HSE06 hybrid DFT run on Hf2Te3 (hafnium telluride) (R-3) finished: computed band gap = 0.0 eV
HSE06 hybrid DFT run on K3LaO6Sb2 (P-3m1) finished: computed band gap = 4.1 eV
r2SCAN meta-GGA run on SrCu2Ge (P63/mmc) finished: computed band gap = 0.0 eV
HSE06 hybrid DFT run on Na3Ho2ErS6 (sodium holmium erbium sulfide) (C2/m) (remark: 4f levels left out) finished: computed band gap = 3.2 eV
r2SCAN meta-GGA run on Li4NdHo3Se8 (lithium neodymium holmium selenide) (R-3m) (remark: 4f levels left out) finished: computed band gap = 1.9 eV
HSE06 hybrid DFT run on Li2PbSiS4 (I-42m) finished: computed band gap = 3.0 eV [experimental value: band gap = 2.51 eV (tetragonal)]
HSE06 hybrid DFT run on Ba2MgPt3Sb4 (barium magnesium platinum antimonide) (P-4m2) finished: computed band gap = 0.0 eV
HSE06 hybrid DFT run on Cu2Se (copper selenide) (C2/m) finished: computed band gap = 0.0 eV [experimental value: Cu2Se (phase not stated): band gap = 1.2 eV]
r2SCAN meta-GGA run on intermetallic TiV6Fe2 (C2/m) finished: computed band gap = 0.0 eV
HSE06 hybrid DFT run on C9H12ClN (P-1) finished: computed band gap = 3.9 eV
HSE06 hybrid DFT run on AsBaSbZn2 (P4/nmm) finished: computed band gap = 0.0 eV
HSE06 hybrid DFT run on H2O7Ti3 (C2/m) finished: computed band gap = 4.8 eV [experimental value: H2O7Ti3 (layered trititanate, C2/m): band gap = 3.65 eV (nanostructure, UV-vis diffuse reflectance)]
HSE06 hybrid DFT run on LiTlO2 (I41/amd) finished: computed band gap = 1.2 eV
HSE06 hybrid DFT run on RbNa2SnF8 (rubidium sodium tin fluoride) (P2/m) finished: computed band gap = 4.5 eV
r2SCAN meta-GGA run on KFeUS3 (potassium iron uranium sulfide) (Cmcm) finished: computed band gap = 0.0 eV
HSE06 hybrid DFT run on Cs2LiTi3F12 (cesium lithium titanium fluoride) (R-3m) finished: computed band gap = 3.3 eV
HSE06 hybrid DFT run on Be2Si2AsP3 (C2) finished: computed band gap = 1.7 eV
r2SCAN meta-GGA run on Li2CaThS4 (lithium calcium thorium sulfide) (P2/m) finished: computed band gap = 2.5 eV
GW (G₀W₀@r²SCAN) run on kieserite (MgSO4·H2O) finished: computed band gap = 9.6 eV
HSE06 hybrid DFT run on KCdScCl6 (potassium cadmium scandium chloride) (P-31c) finished: computed band gap = 5.3 eV
HSE06 hybrid DFT run on Ba2Cu3MgF14 (P-1) finished: computed band gap = 1.9 eV
HSE06 hybrid DFT run on InO6RaSbSr (F-43m) finished: computed band gap = 2.6 eV
r²SCAN+rVV10 run on CaSSb2Sr3 (Immm) finished: computed band gap = 1.1 eV
HSE06 hybrid DFT run on Ba2In5P5 (Pnma) finished: computed band gap = 0.9 eV